Calculated properties

Q: What does optB86b-vdW give for calcium metaphosphate (CaP$_{2}$O$_{6}$) (C2/m, no. 12)?
A: The volume is 13 Å3/atom.
In experiments on CaP2O6 (Cc), the volume is 13.07 Å³/atom (296 K, diffraction).

Q: What does rVV10 give for AlInSi$_{2}$S$_{6}$ (Cm, no. 8)?
A: The mass per unit volume is 3.002 g/cm³, the average nearest-neighbor distance is 2.243 Å, the unit-cell edge length a is 12.22 Å, the b-axis length is 3.522 Å, the lattice constant c is 10.04 Å and the ∠(a, c) of the conventional cell is 90.97 degrees.